Formula & Space group & Case & Theory & Result & experiment \\
\hline
S$_{5}$Sn$_{2}$Tl$_{2}$(021) slab & C2/c & - & r2SCAN+rVV10 & surface energy σ 0.34 J/m^2 & - \\
rhombohedral LaNiO$_{3}$ & - & - & DFT (r2SCAN) & maximum local magnetic moment 0.99 μ_B; spontaneous magnetization 0.21 T; absolute spin polarisation at the Fermi level 100 %; min(E$_{non}$-FM) − E$_{FM}$ 11 meV per magnetic atom & - \\
C & Fd-3m & - & hybrid DFT (HSE06) & theoretical band gap 5.30 eV & band gap 5.47 eV (diamond, 300 K) \\
Fe$_{5}$O$_{8}$ & F-43m & - & DFT (r2SCAN) & E$_{f}$ -1.46 eV per atom & - \\
BeGa2SnAs4 & I-4 & - & DFT (r2SCAN) & net magnetization 0.00 Bohr magnetons per atom & - \\
AgAlP$_{4}$Si$_{2}$ & I-42m & - & HSE06+D3 & V/N 18.9 Å³/atom & - \\
TiO & P-62m & gap: HSE06, wavelength: 365, period: 100, width: 30, height: 150 & Meep, on r2SCAN & WGP extinction ratio at 365 nm 27.9 dB; transmission of the wire grid at 365 nm 67 % & - \\
Fe$_{7}$Si$_{3}$ & R-3m & - & DFT (r2SCAN) & V/N 10.7 Å³/atom & - \\
NaPPb & P6$_{3}$mc & - & HSE06 with spin-orbit coupling & HSE06 spin-splitting energy ΔE at the CBM 237 meV; energy gap E$_{g}$ from the HSE06 hybrid functional with spin–orbit interaction 0.54 eV; VBM spin splitting (HSE06) 58 meV; difference between the minimum direct gap and the fundamental gap (HSE06+SOC) 0.22 eV; valley splitting at the valence band maximum (HSE06) 0.000 meV & - \\
Ag$_{6}$Au$_{5}$Ca$_{4}$La$_{3}$Mg$_{5}$Te$_{7}$ & P4mm & - & DFT (PBEsol) & net magnetization 0.00 Bohr magnetons per atom & - \\
CdZn3Se4 & P-43m & - & hybrid DFT (HSE06) & E$_{f}$ -0.83 eV per atom & - \\
CuAu2TaTe4 & P-42m, No. 111 & temperature: 600, bands: hse06, carriers: holes, doping: 19 & phonons at Γ and the response to a field (r2SCAN) & zero-frequency dielectric constant ε(0) given to AMSET 9.7; effective polar optical phonon energy ħω_po 11 meV & - \\
B$_{3}$CsSe$_{5}$ & P2$_{1}$ & - & r2SCAN+rVV10 & theoretical density 3.97 g cm⁻³; cohesive energy E$_{c}$ 4.13 eV per atom & - \\
zinc sulfide & Pnma & - & hybrid DFT (HSE06) & theoretical E$_{g}$^dir 3.49 eV & ZnS (β, F-43m): band gap 3.6 eV (0 K) \\
Bi2MoO6 & Aea2 & - & hybrid DFT (HSE06) & theoretical density 7.85 g cm⁻³; energy relative to the most stable decomposition products -4 meV atom⁻¹ & Bi2MoO6 (koechlinite, Pca21): density 8.29 g/cm³ (calculated from X-ray cell) \\
rhombohedral arsenic telluride & - & - & r2SCAN+rVV10 & shear elastic modulus 23 GPa; tensile modulus 55 GPa & - \\
GaO$_{3}$Sc & P6$_{3}$cm & temperature: 300 & DFT (r2SCAN) & r2SCAN BTE lattice thermal conductivity along c at 300 K 13.25 W m⁻¹ K⁻¹ & - \\
O$_{6}$SnTiW & P2$_{1}$/c & - & r2SCAN with the gap of HSE06, with independent particles & film extinction coefficient at 532 nm 0.26; n (film, λ = 532 nm) 3.03 & - \\
Ga$_{3}$InO$_{9}$Y$_{2}$ & P6$_{3}$cm & - & DFT (r2SCAN) & V/N 12.0 Å³/atom & - \\
Al$_{5}$MoRu$_{6}$ & Immm & - & phonons alone in r2SCAN, at 300 K & electron λ$_{mfp}$(300 K) 13.7 nm; phonon-limited electrical resistivity at 300 K 14.20 μΩ·cm & - \\
AlIrSi$_{6}$ & R-3 & gap: HSE06, wavelength: 633, thickness: 500 & r2SCAN with independent particles and HSE06's gap, at long wavelengths & static refractive index in the independent-particle approximation 4.52; long-wavelength birefringence in the independent-particle approximation 0.102 & - \\
Li$_{3}$Pd$_{2}$Tl$_{4}$ & P-3m1 & - & DFT (r2SCAN) & absolute ratio of negative- to positive-Grüneisen mode contributions to thermal expansion at 300 K, calculated with r²SCAN 0.00 %; direction-averaged CLTE at 300 K (full QHA with r2SCAN) 40.7 ppm/K; Young's modulus times the square of the r2SCAN mean linear thermal expansion coefficient at 300 K 43.1 J/(m³ K²) & - \\
cubic hafnium pyrovanadate & Pa-3 & - & r2SCAN+U & V/N 17.5 Å³/atom & volume 16.77 Å³/atom (diffraction) \\
As$_{4}$Sn$_{11}$ & F-43m & - & r2SCAN+rVV10 & net magnetization 0.00 Bohr magnetons per atom & - \\
Po$_{2}$Te$_{3}$ & R-3m & - & DFT (PBEsol) & ρ(300 K) with SOC for 8 nm × 8 nm wire 33.6 μΩ·cm & - \\
silica & R32 & - & DFT (r2SCAN) & shear elastic modulus 29 GPa; tensile modulus 75 GPa & SiO2 (amorphous, fused quartz): shear modulus 31 GPa (293 K), Young's modulus 70 GPa \\
CsBiUO6 & Imma & - & the learned potential PET-OMATPES, at its own relaxed structure and not DFT's & volume after relaxation with a machine learning potential 18.79 Å³/atom; formation energy from a machine learning potential at its own optimized geometries -2.211 eV per atom; MLIP energy above competing phases (MLIP-relaxed structures) 28 meV atom⁻¹ & - \\
As$_{4}$Ga$_{2}$Sr$_{3}$ & C2/c & - & r2SCANh & net magnetization 0.00 Bohr magnetons per atom & - \\
AsBrCd$_{2}$ & Pmc2$_{1}$ & - & r2SCAN+rVV10 & theoretical density 5.33 g cm⁻³; energy relative to the most stable decomposition products 30 meV atom⁻¹; cohesive energy E$_{c}$ 2.26 eV per atom & - \\
Ta8WOsSb2 & P4mm & - & r2SCAN+rVV10 & compression modulus 114 GPa & - \\
chalcopyrite magnesium silicon arsenide & - & - & r2SCAN+rVV10 & E$_{f}$ -0.41 eV per atom & - \\
Ge$_{3}$Li$_{2}$Sr$_{3}$(131) slab & Cmcm & - & r2SCAN+rVV10 & surface energy σ 0.79 J/m^2 & - \\